Computed values

At the r2SCAN+rVV10 level, orthorhombic InPbTl<sub>3</sub>Te<sub>3</sub> (Fmm2, No. 42) shows a net magnetic moment μ of 0.00 Bohr magnetons per atom. At the DFT-r2SCAN level, hexagonal lanthanum oxide shows a formation enthalpy of -3.68 eV/atom. As measured, it has a formation enthalpy of -1790 kJ/mol (298 K). According to r2SCAN+rVV10, rhombohedral BaLiI<sub>3</sub> (R-3c, No. 167) has a volume of 36.2 Å³ per atom. At the r2SCANh level, tetragonal CdCaO<sub>2</sub> (I4<sub>1</sub>/amd, No. 141) shows a volume of 13.3 Å³ per atom. According to DFT-PBE, orthorhombic cesium hexafluoroantimonate (Cmcm, No. 63) has a volume of 34.8 Å³ per atom. In the lab, CsSbF6 (R-3) shows a volume of 18.62 Å³/atom (diffraction). At the r2SCAN+U level, trigonal Ni<sub>3</sub>BaO<sub>6</sub> (P-31m, No. 162) shows a formation enthalpy of -1.40 eV/atom. According to DFT-PBE, monoclinic EuKSiS<sub>4</sub> (P2<sub>1</sub>, No. 4) has a calculated density of 3.10 g/cm³, a ΔE vs. competing phases of -13 meV per atom, a cohesive energy (E<sub>coh</sub>) of 4.10 eV/atom and an electronic density of states at the Fermi level N(E<sub>F</sub>) of 0.71 per eV per atom. As measured, EuKSiS4 (monoclinic) has a density of 3.345 g/cm³ (170 K, calculated from X-ray cell, X-ray diffraction). According to HSEsol, tetragonal AgNaC<sub>2</sub> (P4/mmm, No. 123) has a volume of 18.3 Å³ per atom. According to the learned potential PET-OMATPES, at its own relaxed structure and not DFT's, Mg2Zr4TcNi3 (Amm2) has a mean atomic volume of the MLFF-optimized structure of 17.64 Å³ per atom, an E<sub>f</sub> (MLIP energies, MLIP-relaxed geometries) of -0.285 eV/atom and a ΔE<sub>MLIP</sub> vs. competing phases (all phases MLIP-relaxed) of 82 meV per atom. According to DFT-r2SCAN, rhombohedral Sn<sub>2</sub>LiTe<sub>3</sub> (R-3m, No. 166) (no spin) has a formation enthalpy of -0.45 eV/atom. According to r2SCAN+U, rhombohedral VMnO<sub>3</sub>F<sub>3</sub> (R3, No. 146) has a formation enthalpy of -2.36 eV/atom. According to DFT-HSE06, monoclinic potassium hexabromotellurate has a theoretical smallest direct gap of 3.02 eV. According to vdW-DF2, orthorhombic bromine nitrate (Cmc2<sub>1</sub>, No. 36) has a theoretical smallest direct gap of 1.74 eV. At the r2SCAN+rVV10 level, InS (I4/mcm) shows a formation enthalpy of -0.57 eV/atom. When InS (Pnnm) is measured, the formation enthalpy is -33 kcal/mol (298 K). At the r2SCAN+rVV10 level, orthorhombic VScBa<sub>2</sub>O<sub>6</sub> (Cmc2<sub>1</sub>, No. 36) shows a formation enthalpy of -3.25 eV/atom. According to DFT-r2SCAN, monoclinic PaLi<sub>3</sub>O<sub>4</sub> (P2/c, No. 13) has a formation enthalpy of -2.85 eV/atom. At the DFT-PBE level, rhombohedral Pt<sub>17</sub>Gd<sub>2</sub> (R-3m, No. 166) shows a bulk modulus K of 198 GPa. At the TASK level, orthorhombic AgLi<sub>3</sub>O<sub>2</sub> (Iba2, No. 45) shows a theoretical difference between the minimum direct gap and the fundamental gap with the TASK functional of 0.27 eV. According to DFT-r2SCAN, Cu2FeO3 (Cmc21) has a calculated density of 5.57 g/cm³, a ΔE vs. competing phases of 142 meV per atom, a cohesive energy (E<sub>coh</sub>) of 4.44 eV/atom and an electronic density of states at the Fermi level N(E<sub>F</sub>) of 0.67 per eV per atom. According to DFT-r2SCAN, MnNbF6 (P-1) has a volume of 14.7 Å³ per atom. In the lab, MnNbF6 (R-3) shows a volume of 15.07 Å³/atom (4 K, diffraction). According to DFT-HSE06, tetragonal SnCdTl<sub>2</sub>S<sub>4</sub> (I-42m, No. 121) has a theoretical smallest direct gap of 1.44 eV. At the DFT-PBE level, orthorhombic SnYbSr (Pnma, No. 62) shows a theoretical band gap of 0.00 eV. At the r2SCAN+D4 level, PCl6 (I4/m) shows a volume of 35.6 Å³ per atom. At the DFT-HSE06 level, monoclinic magnesium nickel hydride (C2/m, No. 12) shows a theoretical band gap of 0.58 eV. Experimentally, Mg2NiH4 (low-temperature monoclinic, C2/c) has a band gap of 1.68 eV (powder, resistivity and reflection).